When Ti2CoCu in P4/mmm is calculated with DFT-PBEsol, the lattice parameter a is 2.925 angstrom, the lattice constant c is 6.217 angstrom, the density is 6.812 g cm⁻³, the mean NN distance is 2.566 angstrom, the minimum distance from Cu to its nearest neighbors is 2.632 angstrom and the longest Cu–X distance (X = first-shell neighbor) is 3.109 angstrom.
When PbCd6HgSe8 in Pm (+1.5% biaxial strain in the (001) plane) is calculated with DFT-PBEsol, the lattice parameter a is 7.632 angstrom, the lattice constant b is 4.406 angstrom, the lattice constant c is 14.22 angstrom, the density is 5.954 g cm⁻³, the mean NN distance is 2.664 angstrom and the minimum distance from Se to its nearest neighbors is 2.634 angstrom.
We ran DFT-PBEsol on In6WO12 in R-3 and found that its lattice parameter a is 9.500 angstrom, its lattice constant c is 8.938 angstrom, its density is 7.592 g cm⁻³, its mean NN distance is 2.020 angstrom, its minimum distance from W to its nearest neighbors is 1.932 angstrom and its longest W–X distance (X = first-shell neighbor) is 1.932 angstrom. In experiments on it, a = 9.472, c = 8.939 Å (diffraction).
We ran DFT-PBE on Sr2ZrRuO6 in I4/m and found that its lattice parameter a is 5.705 angstrom, its lattice constant c is 8.166 angstrom, its density is 5.792 g cm⁻³, its mean NN distance is 2.138 angstrom, its minimum distance from Sr to its nearest neighbors is 2.654 angstrom and its longest Sr–X distance (X = first-shell neighbor) is 3.105 angstrom.
We ran PBE+D3(BJ) on BiBr3 in P21/c and found that its lattice parameter a is 6.851 angstrom, its lattice constant b is 12.39 angstrom, its lattice constant c is 7.155 angstrom, its density is 5.224 g cm⁻³, its mean NN distance is 2.885 angstrom and its β (conventional cell) is 110.1 degrees. In experiments on it, a = 6.756, b = 9.848, c = 8.429 Å (diffraction, on the paper's own axes) and the density is 5720 kg/m³, or 5.72 g/cm³ (298 K).
When ordered TiW0.5Mo0.5Te4 in P-6m2 (-0.8% uniaxial strain along [1-100]) is calculated with rev-vdW-DF2, the lattice parameter a is 3.618 angstrom, the lattice constant c is 27.65 angstrom, the density is 7.361 g cm⁻³, the mean NN distance is 2.757 angstrom, the minimum distance from Ti to its nearest neighbors is 2.765 angstrom and the longest Ti–X distance (X = first-shell neighbor) is 2.768 angstrom.
We ran DFT-r2SCAN on Ta3CN2 in Amm2 and found that its lattice parameter a is 5.859 angstrom, its lattice constant b is 9.057 angstrom, its lattice constant c is 5.281 angstrom, its density is 13.82 g cm⁻³ and its mean NN distance is 2.089 angstrom.
When Ti3PtSi4 in Pm (-0.8% biaxial strain in the (001) plane) is calculated with DFT-PBEsol, the lattice parameter a is 4.888 angstrom, the lattice constant b is 3.688 angstrom, the lattice constant c is 6.423 angstrom, the density is 6.470 g cm⁻³, the mean NN distance is 2.453 angstrom and the minimum distance from Si to its nearest neighbors is 2.417 angstrom.